Hf2Ni7 (C2/m): theory against experiment

### Formation energy
| source | value | notes |
|---|---|---|
| measured | -396.9 kJ/mol, or -0.4571 eV/atom | formation enthalpy, 298 K, direct synthesis calorimetry |
| DFT (PBE) | -0.458 eV/atom | calculated |
| DFT (r2SCAN) | -0.429 eV/atom | calculated |